Calculated properties

Q: What does HSE06@PBE give for the (010) facet of δ-Cl$_{2}$Zn (7.8 Å slab)?
A: The theoretical energy gap is 5.28 eV.

Task: estimate the r2SCAN+rVV10 result for the Cl$_{\mathrm{Te}}$ defect (site 3 of 4) in monoclinic ordered W$_{0.75}$Mo$_{0.25}$SeTe (No. 6) (1/8 substitution).
Answer: substitution energy E$_{sub}$ -0.83 eV

Task: estimate the PET-OMat-S (machine-learned potential) result for monoclinic ordered Mg$_{0.5}$Zn$_{0.5}$S (No. 8).
Answer: V/N 21.7 Å³/atom

Experiment gives ORb (Immm) a formation enthalpy of -472 kJ/mol for Rb2O2, or -1.223 eV/atom (298 K).
Q: What does PBE give for orthorhombic ORb (No. 71)?
A: The heat of formation is -1.00 eV/atom.

Q: What does SevenNet-l3i5 (machine-learned potential) give for the Hg$_{\mathrm{Cd}}$ defect (site 2 of 3) in monoclinic ordered Mg$_{0.4}$Cd$_{0.6}$Te (No. 8) (1/9 substitution)?
A: The substitution energy E$_{sub}$ is 0.64 eV.

Q: What does PBEsol give for the (010) facet of monoclinic ordered PdGe$_{0.5}$Si$_{0.5}$ (No. 11) (5.2 Å slab)?
A: The density of electronic states g(E) within roughly 0.2 eV on either side of the Fermi level is 0.424 states/eV per atom.

Task: estimate the PBEsol result for orthorhombic GeMg$_{2}$Sb$_{3}$Y$_{4}$ (No. 38).
Answer: heat of formation -0.84 eV/atom

Q: What does TPSS give for the Cd$_{\mathrm{Sb}}$ defect in rhombohedral Au$_{5}$Sb (No. 155) (1/4 substitution) (remark: doubtful: it includes the strain energy of another functional's geometry)?
A: The substitution energy E$_{sub}$ is -0.87 eV.

As measured, O6Sb2Zn (P42/mnm) has a band gap of 3.31 eV (single crystal, 295 K, UV-vis absorption edge).
Task: estimate the PBEsol result for ordoñezite (O$_{6}$Sb$_{2}$Zn).
Answer: theoretical minimum vertical band gap 0.771 eV

Task: estimate the r2SCAN result for the (010) facet of monoclinic AgAuNb$_{2}$Sc$_{2}$ (No. 8) (9.1 Å slab).
Answer: E$_{surf}$ 1.66 J m⁻²

Task: estimate the PBEsol result for the (11$\bar{2}$0) facet of rhombohedral N$_{2}$SiZn (No. 160) (6.1 Å slab).
Answer: mean NN distance 1.750 Å, vertical distance between the film's topmost and bottommost nuclei 5.271 Å and minimum interatomic distance 1.642 Å

Q: What does WC give for the (001) facet of scheelite GeO$_{4}$Zr (5.3 Å slab)?
A: The ionisation energy is 7.20 eV.